DFT results

Compound, Space group, System, Method, Remark, Highest optical phonon frequency at Γ [cm⁻¹], experiment
NaAu2, Fd-3m, -, PBEsol, without LO-TO splitting, 208, -
cassiterite (SnO2), -, under 1.5 GPa pressure, PET-OMAD-S (machine-learned potential), without LO-TO splitting, 734, "SnO2 (rutile, P42/mnm) at ambient pressure: highest zone-centre phonon = 779.5 cm⁻¹ (powder, 80 K, Raman spectroscopy)"
MgGeN2, P3m1, "biaxial ε_∥ = +0.8%, (0001) plane", PBEsol, without LO-TO splitting, 808, -
GaBP2, P3m1, -, PBE, without LO-TO splitting, 695, -
B2 LiAg, -, -, PBEsol, without LO-TO splitting, 338, -
nickeline (NiAs), P63/mmc, -1.5% uniaxial strain along [0001], PBEsol, without LO-TO splitting, 320, -
rock-salt TaC, Fm-3m, -, CHGNet 0.3.0 (machine-learned potential), without LO-TO splitting, 235, -
ScAu4, I4/m, -, PET-OMAD-S (machine-learned potential), without LO-TO splitting, 218, -
B1 ZnO, -, under 6 GPa pressure, PBEsol, without LO-TO splitting, 267, "ZnO (P63mc): highest zone-centre phonon = 552 cm⁻¹ (the silent B1 mode, at 10 K, by inelastic neutron scattering, on a single crystal)"
wurtzite SiC, -, under 1.5 GPa pressure, GFN1-xTB (tight binding), without LO-TO splitting, 720, "SiC (3C (zinc blende), F-43m) at ambient pressure: highest zone-centre phonon = 797.5 cm⁻¹ (292 K, FTIR reflectance)"